Computed values

Within vdW-DF2, the Y-Zr-Pt-Pd compound YZrPtPd [F-43m] is found to have a formation enthalpy of -0.95 eV atom⁻¹. Within DFT (PBEsol), ordered Ga0.25Al0.75N [P-43m] (+1.5% equibiaxial strain in (111), other strain components zero) is found to have an elastic strain energy of 7.037 meV/atom and an average of the two in-plane principal stresses (tension taken as positive) of 7.174 GPa. ordered ZrS0.5SeTe0.5 [Cm] (-1.5% strain applied along the [010] axis) was studied in GAM, where its density of states within about 0.2 eV of the Fermi energy equals 0.122 states/eV per atom. Within PET-OMAD-S (machine-learned potential), beta-W-type Nb3In ((110) biaxial strain, ε = +0.5%) is found to have a volume of 18.3 Å³/atom. As measured, unstrained Nb3In (Pm-3n) has a volume of 18.64 Å³/atom (diffraction). Within HSEsol, VCo3Zn2 [P4/mmm] (remark: without LO-TO splitting) is found to have a highest Γ-point phonon frequency of 309 1/cm. Within PET-OMat-S (machine-learned potential), the Nb-Au compound Nb2Au [I4/mcm] is found to have a bulk elastic modulus of 173 GPa. Si2CGe [P63mc] was studied in LDA+SOC, where its density of states within about 0.2 eV of the Fermi energy equals 0.175 states/eV per atom. PdCo2InSb [P3m1] was studied in DFT-LDA, where its density of states within about 0.2 eV of the Fermi energy equals 0.735 states/eV per atom. Y2HfN2 (yttrium hafnium nitride) [C2/m] was studied in BEEF-vdW, where its density of states within about 0.4 eV of the Fermi energy equals 0.619 states/eV per atom. Within HSE03, ordered IrCo2Al0.5Ga2.5 [I4/mmm] (remark: doubtful) is found to have a ΔH_mix relative to IrCo2Al3 (P4/mmm) and IrCo2Ga3 (P4/mmm) of 12.96 meV/atom. the W-Ta compound W2Ta [Cmcm] was studied in DFT (PBEsol), where its lowest q = 0 optical phonon frequency ν_opt (minus sign if imaginary) equals 122.1 1/cm. Within DFT (PBEsol), Hf2AlC (hafnium aluminum carbide) [R3m] is found to have a θD from elastic constants of 420.1 K. Within r2SCAN+D3(BJ), LaAuSe2 [C2/m] (remark: without LO-TO splitting) is found to have a highest Γ-point phonon frequency of 235 1/cm. Within r2SCAN+D3(BJ), ZnN6 (zinc nitride) [P2_1/c] ((001) biaxial strain, ε = +2%) is found to have a lattice parameter a of 3.509 Å, a unit-cell parameter b of 16.42 Å, a c-axis lattice parameter of 7.193 Å, a mass density of 2.584 g cm⁻³, a mean NN distance of 1.280 Å and a shortest Zn–X distance (X in the first shell) of 1.989 Å. Experimentally, ZnN6 (P21/c) has a = 3.459, b = 16.261 Å (experimental cell quoted from ICSD 430428, on the paper's own axes). the Ti-Ag compound Ti2Ag [I4/mmm] was studied in r2SCAN+SOC, where its volume equals 17.1 Å³/atom. Within r2SCAN+rVV10, MgGa2S3Se [P1] is found to have a me* of 0.27 m0. Within rMS-RPBEl, titanium monoselenide (TiSe) [P6_3/mmc] (-1% strain applied along the [0001] axis) is found to have a computed VBM–CBM gap of 0.00 eV. Within AM05, InGaAlSb3 [Cm] (remark: doubtful: it includes the strain energy of another functional's geometry) is found to have a ΔH_mix relative to Ga2AlSb3 (Cm) and In2AlSb3 (Cm) of 4.464 meV/atom. NaAsTe2 [R-3m] was studied in DFT (PBEsol) (remark: without LO-TO splitting), where its highest Γ-point phonon frequency equals 194 1/cm. Within HSE06 hybrid DFT, InGa3NAs3 [Pm] is found to have a volume of 20.7 Å³/atom. BCl3 [P63/m] (at 4 GPa) was studied in vdW-DF3-opt2 (remark: without LO-TO splitting), where its highest Γ-point phonon frequency equals 913 1/cm. the Ba-Sr-Ca-Zn compound Ba6SrCa2Zn3 [Cmm2] was studied in DFT (PBEsol), where its lowest q = 0 optical phonon frequency ν_opt (minus sign if imaginary) equals 34.63 1/cm. Within r2SCAN meta-GGA, Y3LuB4 (yttrium lutetium boride) [Cm] ((001) biaxial strain, ε = +0.8%) is found to have a lowest q = 0 optical phonon frequency ν_opt (minus sign if imaginary) of 111.8 1/cm. La3As2S [P-3m1] was studied in DFT (PBEsol), where its lowest q = 0 optical phonon frequency ν_opt (minus sign if imaginary) equals 81.41 1/cm, its phonon contribution to the basal-plane electrical resistivity at 300 K equals 24.54 micro-ohm cm, its c-axis electron-phonon resistivity at 300 K equals 26.36 micro-ohm cm, its EPC constant λ equals 0.238 and its mean free path of electrons at 300 K equals 10.09 nm.